Simulation summary

yttrium scandium gallium nitride Y2Sc2GaN5 (space group R3m, #160) / MACE-MPA-0 (machine-learned potential) / ΔH_f -1.42 eV per atom
GeTe (space group F-43m, #216) / r2SCAN+rVV10 (remark: doubtful: it includes the strain energy of another functional's geometry) / energy relative to the rock-salt phase 333.6 meV per atom
manganese tin tantalum oxide MnSnTa2O8 (space group C2/m, #12), antiferromagnetic order between adjacent (001) planes / vdW-DF-cx / magnetization M 0.00 μB/atom
Ga3SbN4 (space group P3m1) / GGA-PBEsol / D_calc 6.297 g/cm³ / ⟨d_NN⟩ 1.975 Å / lattice constant a 3.213 Å / cell parameter along the c axis 11.42 Å / average Sb-site bond length (4 nearest neighbors) 2.297 Å
lead zirconium titanium oxide Pb2ZrTiO6 (space group P4/mbm, #127) / GGA-PBEsol / D_calc 8.322 g/cm³ / ⟨d_NN⟩ 2.125 Å / lattice constant a 5.655 Å / cell parameter along the c axis 8.106 Å
cubic BP, biaxially strained by +2.4% in the (110) plane / MACE-MPA-0 (machine-learned potential) / volume per atom 12.1 Å³ per atom; vs lab value: unstrained BP (F-43m): volume = 11.68 Å³/atom (diffraction)
α-CsI3Sn, uniaxial [111] strain of +2.4%, laterally clamped / HSE06@PBE / calculated electronic band gap 0.92 eV
indium gallium oxide InGaO3 (space group R-3, #148), biaxially strained by +1.6% in the (0001) plane / GLLB-SC / directionally averaged hole effective mass (harmonic mean) 2.318 mₑ
Ga5PAs4 (space group R3m), +1.5% biaxial strain in the (0001) plane, other dimensions held / GGA-PBEsol / effective mass of electrons 0.03 mₑ
zirconium titanium oxide ZrTiO4 (space group P-4m2, #115) / TPSS / calculated direct band gap 2.447 eV; vs lab value: ZrTiO4 (alloy, Pbcn): band gap = 3.65 eV (diffuse reflectance at room temperature)
scandium nickel carbide Sc2Ni17C3 (space group R-3m, #166) / GGA-PBE / lattice constant a 8.385 Å / cell parameter along the c axis 12.31 Å
sodium chromium manganese oxide NaCrMnO4 (space group Pnma, #62) / PBE+U / highest spin moment of any atom 3.270 μB
BaHfO6SrTi (space group F-43m, #216) / MACE-MPA-0 (machine-learned potential) / polycrystalline P-wave velocity 6.649 km/s / transverse wave speed c_T in a polycrystalline solid 3.818 km/s / Debye temperature from elastic constants 529.1 K
Hg4Se3Te3Zn2 (space group Pm, #6), biaxially strained by +1% in the (100) plane / GGA-PBE / volume per atom 31.8 Å³ per atom
scandium aluminum nitride ScAl3N4 (space group Cm, #8) / r²SCAN (remark: doubtful) / effective mass of electrons 0.35 mₑ
Ni (space group Fm-3m) / PW91 / volume per atom 10.9 Å³ per atom; vs lab value: volume = 10.94 Å³/atom (diffraction)
InAlN2 (space group P-4m2), on the lattice of GaAlN2 / GGA-PBEsol / incompressibility 306 GPa
Nb2WMoO8 (space group C2/m) / GGA-PBEsol (remark: doubtful: it includes the strain energy of another functional's geometry) / ΔH_f -2.35 eV per atom
Tl (space group P63/mmc), +1% biaxial strain in the (0001) plane / GGA-PBE / lattice constant a 3.653 Å / longest Tl–neighbour distance in the first coordination sphere 3.653 Å; vs lab value: unstrained Tl (α, hexagonal, P63/mmc): a = 3.456, c = 5.525 Å
intermetallic HfMnCo (space group Imma, #74) / SevenNet-0 (machine-learned potential) (remark: not the ground state) / softest optical mode frequency at q = 0 (negative if unstable) 71.37 cm⁻¹
BiCdClS2 (space group Pnma, #62), biaxially strained by -3% in the (100) plane / PET-OMat-S (machine-learned potential) / E_strained − E_unstrained 7.175 meV per atom / direction-averaged in-plane stress σ_ip (positive for tension) -1.648 GPa
InGa4AlP6 (space group R3) / GGA-PBE / directionally averaged hole effective mass (harmonic mean) 0.275 mₑ
intermetallic Fe2Ni3Zn (space group P4/mmm, #123) / MS2 (remark: doubtful: it includes the strain energy of another functional's geometry) / ΔH_f -0.11 eV per atom
monoclinic Ga2S3 (space group Cc) / PET-OMat-S (machine-learned potential) (remark: without LO-TO splitting) / ω_max(Γ) 388 cm⁻¹; vs lab value: highest zone-centre phonon = 411 cm⁻¹ (powder, infrared spectroscopy)